Calculated properties

Zn3CdO4 (Pmmm)
functional: vdW-DF2
E$_{form}$: -1.38 eV atom⁻¹

lanthanum indium sulfide (LaInS$_{2}$) (R$\bar{3}$m, rhombohedral)
functional: DFT-r2SCAN
min. optical phonon freq. at Γ (imag. as negative): 37.49 1/cm

intermetallic LiTiRhSn (F$\bar{4}$3m, cubic)
functional: PBEsol+DMFT
largest screened d-shell local moment in the paramagnetic phase: 0.056 μ_B
maximum short-time (τ = 0) d-shell moment: 1.632 μ_B

KNa$_{2}$SbO$_{4}$ (I$\bar{4}$2m, tetragonal)
functional: DFT-r2SCAN
atomic volume: 16.1 Å³ per atom

ZrSi$_{4}$C$_{5}$ (I$\bar{4}$, tetragonal)
functional: PET-OMAD-S (machine-learned potential)
C44: 103.9 GPa
Hill-averaged Poisson ratio: 0.307
longitudinal sound speed in the polycrystalline material: 8.914 km s⁻¹
polycrystalline transverse sound velocity: 4.708 km s⁻¹
θ$_{D}$ from elastic constants: 696.1 K

AgInSnS4 (I-4)
functional: TASK
average electron effective mass: 0.32 m0

Mg4Pt3AuGa2 (C2), +2% biaxial strain in the (001) plane
functional: DFT-r2SCAN
longest Mg–neighbour distance in the first coordination sphere: 3.340 Å
out-of-plane strain ε$_{⊥}$ for the (001) orientation: -1.842 %

intermetallic Pt$_{9}$Al$_{2}$Sn (P$\bar{3}$m1, trigonal)
functional: DFT-HSE06
theoretical energy band gap: 0.00 eV

Ge$_{2}$N$_{2}$O (Cmc2$_{1}$, orthorhombic)
functional: DFT-r2SCAN
atomic volume: 13.8 Å³ per atom
experimental value: volume 13.68 Å³/atom (diffraction)

CsGaSbH (P3m1, trigonal)
functional: DFT-PBEsol
B$_{0}$: 27 GPa

magnesium beryllium selenide (MgBeSe$_{2}$) (I$\bar{4}$2d, tetragonal)
functional: SG4
atomic volume: 20.9 Å³ per atom

francium thallium indium chloride (Fr$_{2}$TlInCl$_{6}$) (Fm$\bar{3}$m, cubic)
functional: DFT-HSE06
atomic volume: 35.3 Å³ per atom

AuGeTe$_{4}$ (C2/m, monoclinic), biaxially strained by +2.4% in the (010) plane, cell otherwise fixed
functional: rev-vdW-DF2
density of states within about 0.2 eV of the Fermi energy: 0.587 states/eV per atom
E$_{strained}$ − E$_{unstrained}$: 10.09 meV atom⁻¹
average in-plane normal stress (+ tensile, − compressive): 2.131 GPa

AlCl2I (C2/m), on the lattice of GaCl2I
functional: HSE06+D3
theoretical minimum direct band gap: 5.048 eV

IrRuSi2 (Pmn21)
functional: HISS
density of states within about 0.2 eV of the Fermi energy: 0.141 states/eV per atom

magnesium ruthenium oxide (MgRuO$_{4}$) (Pnc2, orthorhombic), biaxially strained by +1.6% in the (001) plane, cell otherwise fixed
functional: DFT-HSE06
remark: doubtful: it relaxed to a cell whose proportions differ from the given one's by over 8%
theoretical minimum direct band gap: 1.147 eV
E$_{strained}$ − E$_{unstrained}$: 5.232 meV atom⁻¹
average in-plane normal stress (+ tensile, − compressive): 4.726 GPa

AgCuHgGeSe$_{4}$ (I$\bar{4}$, tetragonal), (100) biaxial strain, ε = -1%
functional: HISS
theoretical energy band gap: 0.90 eV

stannite-type Cu$_{2}$HgGeS$_{4}$, uniaxially strained by -2.25% along [110]
functional: DFT-r2SCAN
atomic volume: 19.7 Å³ per atom
experimental value: unstrained Cu2HgGeS4 (I-42m): volume 19.84 Å³/atom (diffraction)

intermetallic TaIrAuNi (I$\bar{4}$m2, tetragonal)
functional: AM05
theoretical energy band gap: 0.00 eV

SrIn2I4 (C2/m)
functional: r2SCAN+SOC
atomic volume: 44.4 Å³ per atom

ordered SnS$_{0.5}$Se$_{1.5}$ (C2, monoclinic)
functional: PET-OMat-S (machine-learned potential)
remark: without LO-TO splitting
highest optical phonon frequency at Γ: 312 1/cm

intermetallic TiZnGa (P$\bar{6}$m2, hexagonal)
functional: MS2
E$_{form}$: -0.39 eV atom⁻¹

intermetallic WPd$_{3}$In$_{2}$ (P4/mmm, tetragonal)
functional: LAK
remark: doubtful: it includes the strain energy of another functional's geometry
E$_{form}$: -0.07 eV atom⁻¹

ordered ZnS$_{0.4}$Se$_{0.4}$Te$_{0.2}$ (R3m, rhombohedral), (10$\bar{1}$0) biaxial strain, ε = +3%
functional: HSE12+SOC
atomic volume: 23.7 Å³ per atom

Li2Ba2PAs (P-6m2)
functional: PET-OMat-S+D3(BJ) (machine-learned potential)
remark: without LO-TO splitting
highest optical phonon frequency at Γ: 366 1/cm

MgSc2HfO6 (R-3)
functional: DD-PBE0+SOC
theoretical energy band gap: 7.30 eV

niobium zirconium tantalum silicide (NbZrTa$_{2}$Si$_{2}$) (I4mm, tetragonal)
functional: r2SCAN+SOC
atomic volume: 17.4 Å³ per atom

PSeCl (P2$_{1}$/m, monoclinic)
functional: TASK
direction-averaged hole mass m$_{h}$ (harmonic mean): 0.990 m0

LuAuSSe (R$\bar{3}$m, rhombohedral), keeping the LuAgSSe lattice
functional: r2SCANh
theoretical energy band gap: 1.67 eV

intermetallic Ti$_{2}$CuAg$_{3}$ (P$\bar{6}$m2, hexagonal), (11$\bar{2}$0) biaxial strain, ε = -0.75%
functional: EAM (force field)
min. optical phonon freq. at Γ (imag. as negative): -39.72 1/cm

Sr$_{3}$SSe$_{2}$ (P$\bar{3}$m1, trigonal), [1$\bar{1}$00] axis strained by +1%, remaining dimensions unchanged
functional: HISS
theoretical minimum direct band gap: 4.112 eV
E$_{strained}$ − E$_{unstrained}$: 0.799 meV atom⁻¹
longitudinal stress in uniaxial tension (+) or compression (−): 0.860 GPa

germanium nitride (I$\bar{4}$3d, cubic)
functional: DFT-PBEsol
theoretical energy band gap: 1.89 eV